Simulation summary

Compound; Space group; System; Theory; Result; measured
scheelite-type scandium vanadate; -; +1.5% biaxial strain in the (001) plane; r2SCANh; "calculated direct gap E_g,dir 3.695 eV; ΔE vs. the undeformed cell 5.026 meV per atom; avg. in-plane stress (+ = tension) 5.026 GPa"; unstrained ScVO4 (I41/amd): optical gap 3.49 eV (77 K, lowest band of the luminescence excitation spectrum)
Lu2YAlO6; R-3; -; LC-ωPBE; calculated direct gap E_g,dir 11.14 eV; -
CdCN2; I-42d; +1.5% biaxial strain in the (100) plane; HISS; "calculated direct gap E_g,dir 4.781 eV; ΔE vs. the undeformed cell 1.700 meV per atom; avg. in-plane stress (+ = tension) 1.111 GPa"; -
K2Na2MgZn3P4; Fmm2; +1% uniaxial strain along [100]; DD-RSH-CAM; calculated direct gap E_g,dir 1.818 eV; -